Computed values

| formula | space group | case | theory | remark | atomic volume [A^3/atom] | observed |
|---|---|---|---|---|---|---|
| Cd2 S2 Se1 Te1 Zn2 | Fmm2 | - | GAM | - | 27 | - |
| Cd3 Nb4 | I4/mmm | - | r2SCAN | - | 20 | - |
| BaRh3Sn2 | P6/mmm | -3% biaxial strain in the (11-20) plane | HSE06 | - | 20 | - |
| Ge1 N8 Pb1 Si4 | I-4 | - | PBEsol | - | 11 | - |
| tristrontium dinitride | C2/m | -3% uniaxial deformation along [100] | PBEsol | - | 21 | - |
| trizinc dinitride | Fmmm | -3.6% uniaxial deformation along [001] | PBEsol | doubtful: it relaxed to a cell whose proportions differ from the given one's by over 8% | 11 | - |
| In3PAs2 | Cm | - | GFN1-xTB (tight binding) | - | 28 | - |
| Ba5 Cd1 Ga5 | P-6m2 | - | r2SCAN | - | 32 | - |
| La1 Ni2 S4 | I41/a | without spin polarization | HSE06 | doubtful: it relaxed to a cell whose proportions differ from the given one's by over 8% | 20 | - |
| Nb1 Ru3 | I4/mmm | -3.6% uniaxial deformation along [001] | optB88-vdW | - | 15 | - |
| Te4 Zr5 | I4/m | - | SevenNet-0 (machine-learned potential) | - | 26 | volume 24.74 Å³/atom (293 K, diffraction) |
| In2 O5 Pb2 | Immm | - | r2SCAN | - | 25 | - |
| Ni3Ga | Fm-3m | - | MACE-MPA-0 (machine-learned potential) | - | 11 | - |
| Ag2 Cu4 In2 Pd1 | C2/m | - | PET-OMat-S (machine-learned potential) | - | 16 | - |
| Fe1 Pd3 Pt4 | I4/mmm | - | MACE-MPA-0 (machine-learned potential) | - | 15 | - |
| In1 Nb3 Ru4 | R-3m | - | PBEsol | - | 16 | - |
| Pb3 S1 Se1 Sn1 Te2 | Pmm2 | - | r2SCAN | - | 31 | - |
| Ge1 Ni6 Si1 | P4/mmm | ordered, space group P4/mmm, 33% unlike pairs | PET-OMAD-S (machine-learned potential) | - | 11 | - |
| B8 Mn1 Re1 | P2/m | - | SCAN+rVV10 | - | 8 | - |
| Ca3 O1 Zn1 | Pm-3m | - | r2SCAN | - | 22 | - |
| Cd5 P4 Sr1 | P-3m1 | - | SOGGA | - | 22 | - |
| BaPdZn3 | Pm-3m | - | HSEsol | - | 23 | - |
| As1 In4 N1 P2 | P3m1 | - | MACE-MPA-0 (machine-learned potential) | - | 24 | - |
| Ag2HgSiS3Te | Cm | +1% biaxial strain in the (010) plane | HSE06 | - | 25 | - |